[r2SCAN+U] Fe3ScO6 [C2/c]: enthalpy of formation = -2.20 eV atom⁻¹
[r2SCAN+rVV10] LaSnTaO6 [P312]: enthalpy of formation = -2.95 eV atom⁻¹
[vdW-DF3-opt2] Bi2GeTe4 [R-3m]: enthalpy of formation = -0.18 eV atom⁻¹; vs measured: formation enthalpy -149.8 kJ/mol (powder, 298 K, EMF of concentration cells)
[r2SCAN+rVV10] Hf2Te5 [Pmma]: enthalpy of formation = -0.74 eV atom⁻¹
[DFT (LDA)] MnFeN [P31m]: enthalpy of formation = -0.38 eV atom⁻¹
[DFT-r2SCAN] Zr4TaWTc4C5 [P4mm]: enthalpy of formation = -0.61 eV atom⁻¹
[DFT-r2SCAN] Y2TaO5 [C2/m]: enthalpy of formation = -3.52 eV atom⁻¹
[r2SCAN+rVV10] Ru2O2(SO4) [Pnma]: enthalpy of formation = -0.99 eV atom⁻¹
[r2SCAN+rVV10] BiHg3Se3SBr [P63mc]: enthalpy of formation = -0.33 eV atom⁻¹
[r2SCAN+rVV10] GeSb2O7 [C2221]: enthalpy of formation = -1.55 eV atom⁻¹
[r2SCAN+U] Cu3NiO6 [P21]: enthalpy of formation = -0.71 eV atom⁻¹
[r2SCAN+U+rVV10] BiMnF6 [P-1]: enthalpy of formation = -2.68 eV atom⁻¹
[DFT-r2SCAN] In7Ge3 [C2/m]: enthalpy of formation = 0.02 eV atom⁻¹
[r2SCAN+U] Fe3AsO6 [R3]: enthalpy of formation = -1.40 eV atom⁻¹
[DFT-r2SCAN] SrTaSO7 [C2/m]: enthalpy of formation = -2.38 eV atom⁻¹
[DFT-r2SCAN] A15 niobium-germanium, no spin: enthalpy of formation = -0.33 eV atom⁻¹